{"formula": "monoclinic Zr2SnTiTe8", "sg": "C2/m", "case": "+3% biaxial strain in the (001) plane", "xc": "r2SCAN+D3(BJ)", "mean atomic volume [A^3/atom]": 32}
{"formula": "trigonal Hg2ZnSb2", "sg": "P3m1", "xc": "DFT (PBEsol)", "mean atomic volume [A^3/atom]": 25}
{"formula": "orthorhombic W5Mn", "sg": "Cmmm", "xc": "DFT (PBEsol)", "mean atomic volume [A^3/atom]": 15}
{"formula": "rhombohedral La4Se3", "sg": "R-3m", "xc": "r2SCAN+rVV10", "mean atomic volume [A^3/atom]": 31}
{"formula": "orthorhombic Cd2Mg3S3Se2", "sg": "Imm2", "xc": "PET-OMAD-S (machine-learned potential)", "mean atomic volume [A^3/atom]": 25}
{"formula": "orthorhombic Co4Ni", "sg": "Immm", "case": "+2% biaxial strain in the (100) plane", "xc": "PET-OMat-S (machine-learned potential)", "mean atomic volume [A^3/atom]": 11}
{"formula": "monoclinic C3H3BrN2S3", "sg": "P2_1/m", "xc": "PET-OMat-S+D3(BJ) (machine-learned potential)", "mean atomic volume [A^3/atom]": 16}
{"formula": "CaS", "sg": "P63/mmc", "xc": "DFT (PBEsol)", "mean atomic volume [A^3/atom]": 27, "expt.": "CaS (Fm-3m): volume 23.03 Å³/atom (diffraction)"}
{"formula": "rhombohedral Bi4Se3Te3", "sg": "R3m", "case": "+2.4% uniaxial strain along [11-20]", "xc": "r2SCAN+D3(BJ)", "mean atomic volume [A^3/atom]": 32}
{"formula": "δ-U2Ti", "xc": "DFT (PBEsol)", "mean atomic volume [A^3/atom]": 18}
{"formula": "La6InSe8", "sg": "Fm-3m", "xc": "MS-PBEl", "mean atomic volume [A^3/atom]": 30}
{"formula": "gallium antimonide (GaSb)", "xc": "DFT (PBEsol)", "mean atomic volume [A^3/atom]": 28}
{"formula": "cubic copper germanide (Cu3Ge)", "sg": "Pm-3m", "xc": "DFT (PBEsol)", "mean atomic volume [A^3/atom]": 12}
{"formula": "Ge2ZrTiO6", "sg": "Pm", "xc": "DFT (PBEsol)", "mean atomic volume [A^3/atom]": 13}
{"formula": "rhombohedral Ge4STe3", "sg": "R3m", "xc": "OFR2", "mean atomic volume [A^3/atom]": 25}
{"formula": "hexagonal Hf4AlC2Se", "sg": "P-6m2", "case": "+0.75% biaxial strain in the (0001) plane", "xc": "DFT (PBEsol)", "mean atomic volume [A^3/atom]": 16}
{"formula": "rhombohedral Al4Ti3C6", "sg": "R-3m", "xc": "DFT (PBEsol)", "mean atomic volume [A^3/atom]": 11}
{"formula": "monoclinic CrRu2Pt6", "sg": "C2/m", "xc": "r2SCAN meta-GGA", "remark": "not the ground state; doubtful", "mean atomic volume [A^3/atom]": 15}
{"formula": "trigonal Ba3PbSn2O9", "sg": "P-3m1", "xc": "r2SCAN meta-GGA", "mean atomic volume [A^3/atom]": 15}
{"formula": "hexagonal gold cyanide (AuCN)", "sg": "P6mm", "xc": "PET-MAD-S 1.6+D3(BJ) (machine-learned potential)", "remark": "doubtful: it relaxed to a cell whose proportions differ from the given one's by over 8%", "mean atomic volume [A^3/atom]": 16}
{"formula": "bilayer nickelate La326", "case": "-2.4% biaxial strain in the (001) plane", "xc": "r2SCAN meta-GGA", "mean atomic volume [A^3/atom]": 13, "expt.": "unstrained La3Ni2O6 (I4/mmm): volume 13.83 Å³/atom (298 K, diffraction)"}
{"formula": "trigonal In3Ag2Co2Sb3", "sg": "P3m1", "case": "at 2 GPa", "xc": "r2SCAN meta-GGA", "mean atomic volume [A^3/atom]": 21}
{"formula": "rhombohedral Mg2Al3GaO8", "sg": "R-3m", "xc": "SevenNet-0 (machine-learned potential)", "mean atomic volume [A^3/atom]": 10}
{"formula": "tetragonal HfTiPt2Cu2In2", "sg": "I-4", "xc": "BEEF-vdW", "mean atomic volume [A^3/atom]": 18}